1. rock salt LiCl (space group Fm-3m, #225): r2SCAN meta-GGA (remark: doubtful) atomic volume 16.4 Å3/atom; vs experimental value: volume = 17.00 Å³/atom (diffraction)
2. RuCoNi2Si8 (space group P4mm, #99), -1% isotropic strain within the (001) plane: PET-OMat-S (machine-learned potential) atomic volume 13.6 Å3/atom
3. CdPb2Se2Te (space group Imm2): DFT (PBEsol) atomic volume 28.1 Å3/atom
4. ordered K0.5Na1.5Ga3 (space group I4mm, #107): PET-MAD-S 1.6 (machine-learned potential) atomic volume 24.2 Å3/atom
5. Ag2H2PCl (space group Pm, #6): PBE+D3(BJ) atomic volume 17.4 Å3/atom
6. Ag3CuAl8 (space group C222): r2SCAN meta-GGA atomic volume 16.6 Å3/atom
7. PtAg (space group P4/mmm, #123): PET-OMAD-S (machine-learned potential) atomic volume 15.7 Å3/atom
8. HfZr2Se6 (space group P-3m1, #164), at 2 GPa: DFT (PBE) atomic volume 23.2 Å3/atom
9. MnCo2Pd (space group P4mm): DFT (PBE) atomic volume 12.9 Å3/atom
10. Zr2Br5Cl3 (space group P1), -1.2% biaxial strain in the (010) plane: DFT-LDA atomic volume 27.8 Å3/atom
11. zinc blende AlAs, -1% isotropic strain within the (001) plane: GFN1-xTB (tight binding) atomic volume 21.5 Å3/atom; vs experimental value: unstrained AlAs (F-43m): volume = 22.67 Å³/atom (diffraction)
12. Pt4TiSi3 (space group Pm), -0.8% biaxial strain in the (010) plane: MACE-MPA-0 (machine-learned potential) atomic volume 15.8 Å3/atom